Computed values

According to PBEsol, Pb3ZnSTe3 (Amm2) has a formation energy of -0.35 eV/atom.
At the r²SCAN level, Pt7Ni2 (P-31m) (at 2.5 GPa) (remark: without LO-TO splitting) shows a highest phonon wavenumber at q = 0 (without LO–TO splitting) of 207 1/cm.
According to r²SCAN, Bi5SbWO12 (P1) (+4.5% biaxial strain in the (010) plane, other dimensions held) has an average nearest-neighbor distance ⟨dNN⟩ of 2.024 Å and a shortest Bi–X distance (X in the first shell) of 2.102 Å.
At the PBEsol level, CsAgHgSe2 (I-4m2) (remark: without LO-TO splitting) shows a highest phonon wavenumber at q = 0 (without LO–TO splitting) of 154 1/cm.
According to OFR2, NiAu2CuSn2 (Immm) (+1.5% uniaxial strain along [001]) has an electronic DOS in a window of about ±0.2 eV centered on the Fermi energy of 0.431 states/eV per atom.
According to HSE06, Ba2Cu3O5 (Cmmm) has a formation energy of -1.34 eV/atom.
According to r²SCAN, TiRh3 (Pm-3m) has a mean atomic volume of 13.9 Å3/atom. In the lab, TiRh3 (Pm-3m) shows a volume of 13.96 Å³/atom (diffraction).
According to r²SCAN, Li2BaSiS4 (I-42m) has a mean atomic volume of 22.0 Å3/atom.
At the PET-OMat-S (machine-learned potential) level, Au3Ag (Pmm2) shows a mean atomic volume of 17.9 Å3/atom.
At the AK13 level, TaIrSn (F-43m) shows a mean high-frequency relative permittivity of 17.81, a mean long-wavelength refractive index of 4.220 and a Δn (ne − no) of 0.000.
At the r²SCAN level, TiRh2 (Cmmm) (-0.5% biaxial strain in the (001) plane) shows a minimum optical phonon frequency ω_min at the Γ point (imaginary modes negative) of 95.13 1/cm.
At the HSE06 level, MgBeGe2P4 (I-4) (-1% biaxial strain in the (110) plane) shows a computed band gap of 1.84 eV.
According to r²SCAN, In3Ga3AlAs7 (R3m) has a formation energy of -0.42 eV/atom.
According to PBEsol, SrScPt2Ga2 (P-3m1) has a ρ(300 K) of 23.8 μΩ cm.
At the PET-MAD-S 1.6 (machine-learned potential) level, SnSbSe (Pmn21) shows a bulk modulus B0 of 39 GPa.
According to PBEsol, delafossite AgInO2 (R-3m) (+1.6% biaxial strain in the (11-20) plane) has a c-axis length of 19.12 Å, a density of 7.098 g/cm³, an average nearest-neighbor distance ⟨dNN⟩ of 2.112 Å, a shortest Ag–X distance (X in the first shell) of 2.088 Å, a maximum distance from Ag to its first-shell neighbors of 2.088 Å and an out-of-plane strain ε⊥ for the (11-20) orientation of -1.424 %. Measurements on unstrained AgInO2 (3-layer polytype, R-3m) find a = 3.276, c = 18.875 Å (powder X-ray diffraction).
At the r2SCAN+SOC level, In3SbTe2 (Immm) (at 2 GPa) shows a mean atomic volume of 28.3 Å3/atom.
At the rVV10 level, β-InSe (P63/mmc) (+1% uniaxial strain along [1-100]) (remark: without LO-TO splitting) shows a highest phonon wavenumber at q = 0 (without LO–TO splitting) of 210 1/cm. When unstrained InSe (P63/mmc) is measured, the highest zone-centre phonon is 227 cm⁻¹ (micro-Raman at room temperature).
According to HSE06, Si2Ge3C (Imm2) has a bulk modulus B0 of 106 GPa.
According to HSE06, KRbLi2ZrTe4 (P2) has a minimum optical phonon frequency ω_min at the Γ point (imaginary modes negative) of 27.15 1/cm.
According to SCAN, WNi3Pt (Cm) has an electronic DOS in a window of about ±0.4 eV centered on the Fermi energy of 0.925 states/eV per atom.
According to PBEsol+DMFT, Cs2BaMnBr6 (P-3m1) has a computed band gap of 3.96 eV.
According to r²SCAN, Al5P2AsN2 (I-4m2) (at 1.5 GPa) has a computed min. direct gap of 2.121 eV.
At the r²SCAN level, Cs2Ca2Br5Cl (Amm2) shows a static εr of 8.6.
According to r²SCAN, Sr3Ca3Pt3Ag2Au (C2) (+1.2% biaxial strain in the (100) plane) has a unit cell dimension a of 9.907 Å, a unit-cell parameter b of 11.32 Å, a c-axis length of 6.212 Å, a density of 7.163 g/cm³, an average nearest-neighbor distance ⟨dNN⟩ of 2.962 Å and a shortest Ag–X distance (X in the first shell) of 2.797 Å.
At the r²SCAN level, Ta2Pd5RuSi4 (I4/mmm) shows an electronic DOS in a window of about ±0.4 eV centered on the Fermi energy of 0.620 states/eV per atom and a max. Γ phonon freq. (computed cell) of 314.6 1/cm.
At the PBEsol level, Ti2PtNiSi2 (Pmn21) (remark: doubtful: the average over energy may be far from the value at the Fermi level itself, and can even change the other way) shows an electronic DOS in a window of about ±0.4 eV centered on the Fermi energy of 0.477 states/eV per atom.
According to r²SCAN, TiCr5 (C2/m) has an electronic DOS in a window of about ±0.2 eV centered on the Fermi energy of 0.616 states/eV per atom.
According to PBEsol, SnCu (Cmcm) has a mean atomic volume of 17.8 Å3/atom. In the lab, SnCu (P63/mmc) shows a volume of 19.33 Å³/atom (diffraction).
At the r²SCAN level, LaYCu2S4 (P-3m1) (-0.75% biaxial strain in the (11-20) plane) shows a unit cell dimension a of 4.238 Å, a c-axis length of 13.96 Å, a density of 3.665 g/cm³, an average nearest-neighbor distance ⟨dNN⟩ of 2.282 Å, a shortest Y–X distance (X in the first shell) of 2.773 Å and a maximum distance from Y to its first-shell neighbors of 2.786 Å.
At the HSE12s level, NiSn4 (Fmmm) shows an electronic DOS in a window of about ±0.4 eV centered on the Fermi energy of 0.366 states/eV per atom.
According to PBEsol, fcc Ir has an electronic DOS in a window of about ±0.2 eV centered on the Fermi energy of 0.897 states/eV per atom, a ⟨vF⟩ of 8.010 10⁵ m/s, an intraband plasma frequency ωp (isotropic average) of 10.72 eV and a product of resistivity and electron mean free path, averaged over directions of 3.688 10⁻¹⁶ Ω m². When Ir (Fm-3m) is measured, the product of resistivity and mean free path is 3.8 10⁻¹⁶ Ω m² (film, 295 K, by Fuchs' model, Fuchs-Sondheimer fit of resistivity against thickness).